Simulation summary

PBEsol predicts that tetragonal intermetallic Sc₂Ti₂ReIn in P4/mmm has an E_f of -0.25 eV/atom.
r2SCAN+rVV10 gives Ba(IO3)2 in Fdd2 a net spin moment of 0.00 Bohr magnetons per atom.
perturbation theory (r2SCAN) predicts that MoSI in F-43m (temperature: 900, bands: hse06, carriers: electrons, doping: 19) has an electronic relative permittivity ε_el provided to AMSET of 8.5.
r2SCAN predicts that trigonal intermetallic Pd₅Zn₂In₂(112̄0) in P3̄m1 has a surface energy γ of 1.12 J/m2.
r2SCAN gives CdTa2N4 in Fd-3m a compression modulus of 218 GPa.
r2SCAN gives orthorhombic indium gallium fluoride (InGaF₆) in Pbcn a cell volume per atom of 13.0 Å3/atom.
HSE06 predicts that triclinic HgGe₂Si₂O₇ in P1̄ has a net spin moment of 0.00 Bohr magnetons per atom.
optB86b-vdW predicts that orthorhombic RhOBr in Pmmn has a cell volume per atom of 17.8 Å3/atom.
r2SCAN predicts that orthorhombic LS2 (Li₂Si₂O₅) in Pbcn has an E_f of -2.83 eV/atom. When Li2Si2O5 (Ccc2) is measured, the formation enthalpy is -2560 kJ/mol, or -2.948 eV/atom (powder, 298.15 K, hydrofluoric acid solution calorimetry).
r2SCAN predicts that orthorhombic Sn₂TeS in Pmn2₁ has a net spin moment of 0.00 Bohr magnetons per atom.
r2SCAN predicts that monoclinic thallium bismuth oxide (TlBiO₂) in Pm has a net spin moment of 0.00 Bohr magnetons per atom.
HSE06 gives rhombohedral sodium bismuth telluride (NaBiTe₂) in R3̄m a calculated smallest direct gap of 1.85 eV.